Simulation summary

Formula, Symmetry, System, experimental value, Functional, Remark, Result
HoRh, Pm-3m, -, volume 19.26 Å³/atom (diffraction), HSEsol, -, mean atomic volume 18.7 Å^3/atom
rhombohedral AgBiP2Se6, "R-3, rhombohedral", -, "volume 25.30 Å³/atom (293 K, diffraction)", AM05, it relaxed far from the starting structure, mean atomic volume 41.9 Å^3/atom
α-As2Te3, -, -, band gap 1.0 eV (298 K), rVV10, -, theoretical energy band gap 0.32 eV
orthorhombic CrC6O6, "Pnma, orthorhombic", -, -, HSE06, -, theoretical Eg^dir 5.00 eV
orthorhombic silver tungsten oxide Ag2WO4, "Pnn2, orthorhombic", single point on the r2SCAN geometry, "optical gap 3.22 eV (at an unstated temperature, on a commercial sample)", LC-ωPBE, -, theoretical Eg^dir 8.30 eV
X2-Y2SiO5, "C2/c, monoclinic", -, "a = 14.406, b = 6.728, c = 10.421 Å (diffraction, on the paper's own axes)", LDA, -, cell parameter a 14.306 angstrom; b-axis lattice constant 6.607 angstrom; c 10.235 angstrom; angle β between lattice vectors a and c 122.30 deg
KV4O10, Cmcm, -, -, PBEsol, -, formation enthalpy -2.40 eV atom⁻¹
rocksalt BaTe, "Fm-3m, cubic", -, a = 7 Å (cF8), LDA, -, cell parameter a 6.866 angstrom
trigonal palladium telluride PdTe2, "P-3m1, trigonal", -, "volume 23.90 Å³/atom (113 K, diffraction)", r2SCAN+rVV10, -, mean atomic volume 24.5 Å^3/atom
1T-PtS2, P-3m1, on the r2SCAN+rVV10 structure, band gap 0.95 eV (layer-type structure), "G0W0 and the Wannier-Mott model, for the lowest exciton, which may be dark or indirect", "estimated for the indirect exciton, with the direct one at 1.46 eV, and with the binding by the Wannier–Mott model", theoretical optical bandgap (Eg^opt) 1.17 eV
rhombohedral aluminum hydride AlH3, "R-3c, rhombohedral", -, "formation enthalpy -12 kJ/mol (298 K, calorimetry)", r2SCAN0, -, formation enthalpy -0.09 eV atom⁻¹
trigonal Cu3Mg(OH)6Cl2, "P-3m1, trigonal", -, "a = 6.273, c = 5.747 Å (293 K, diffraction)", RPBE, -, cell parameter a 6.436 angstrom; c 5.994 angstrom
NiSO4·H2O, C2/c, -, "a = 6.829, b = 7.605, c = 7.463 Å (monoclinic kieserite type (alpha), single crystal, 293 K, C2/c setting, single-crystal XRD, on the paper's own axes)", r2SCAN+rVV10, -, cell parameter a 6.741 angstrom; b-axis lattice constant 7.611 angstrom; c 7.341 angstrom; angle β between lattice vectors a and c 117.33 deg
α-KYbW2O8, -, -, -, r2SCAN+D4, -, local spin moment on Yb 0.96 Bohr magnetons
monoclinic sodium cobalt oxide Na7Co2O6, "C2/c, monoclinic", -, -, HSE06+D3, -, local spin moment on Co 2.76 Bohr magnetons; local spin moment on O 0.31 Bohr magnetons
tetragonal Ca2MgSi2O7, "P-421m, tetragonal", -, "volume 12.81 Å³/atom (300 K, diffraction)", r2SCAN, -, mean atomic volume 12.7 Å^3/atom
hcp CrH, -, -, "bulk modulus 248 GPa (298 K, DAC XRD compression)", HSEsol, -, B0 100 GPa
B1 KF, -, -, "static permittivity 5.5 (NaCl type, infrared reflectivity oscillator fit)", r2SCAN, -, static relative permittivity 5.4
orthorhombic α-CuSCN, -, -, volume 16.53 Å³/atom (diffraction), SCAN, -, mean atomic volume 16.0 Å^3/atom
cubic Sr, "Fm-3m, cubic", -, volume 56.32 Å³/atom (diffraction), revPBE, -, mean atomic volume 57.5 Å^3/atom
B2 GdRh, -, -, volume 20.27 Å³/atom (diffraction), r2SCAN+D4, -, mean atomic volume 20.2 Å^3/atom
cubic ScF3, -, -, "bulk modulus 60 GPa (powder, high-pressure diffraction in silicone oil)", r2SCAN+D3, -, B0 100 GPa
olivine LiFePO4, -, -, -, B3LYP, -, theoretical energy band gap 4.08 eV
face-centered cubic Pb, -, -, "C44 15 GPa (single crystal, 298 K)", r2SCAN, -, elastic modulus C44 17.4 GPa; elastic modulus C66 17.4 GPa
Li3N, P6/mmm, -, volume 11.36 Å³/atom (diffraction), r2SCAN, -, mean atomic volume 10.9 Å^3/atom
ScAlO3 perovskite, Pnma, -, "bulk modulus 232 GPa (orthorhombic perovskite, 298 K)", HSE06+D3, -, B0 241 GPa
monoclinic Cu2GeS3, -, -, -, r2SCAN0, -, elastic modulus C33 144 GPa; elastic modulus C44 32.3 GPa; elastic modulus C66 40.5 GPa
Zr5Sn3, P63/mcm, -, -, BLYP, -, mean atomic volume 23.9 Å^3/atom
tetragonal NaYTe4O10, "P42/nbc, tetragonal", -, -, B3LYP, -, theoretical Eg^dir 4.82 eV
monoclinic InSb2Se4Br, "C2/m, monoclinic", -, "a = 20.772, b = 4.002, c = 11.939 Å (293 K, X-ray diffraction, on the paper's own axes)", r2SCAN+D4, -, cell parameter a 21.003 angstrom; b-axis lattice constant 4.008 angstrom; c 12.122 angstrom; angle β between lattice vectors a and c 118.72 deg
cubic Bi4Si3O12, "I-43d, cubic", -, -, HSEsol, -, elastic modulus C33 147 GPa; elastic modulus C44 55.6 GPa; elastic modulus C66 55.6 GPa
cubic thallium vanadium sulfide Tl3VS4, "I-43m, cubic", -, a = 7.497 Å (cubic), OFR2, -, cell parameter a 7.492 angstrom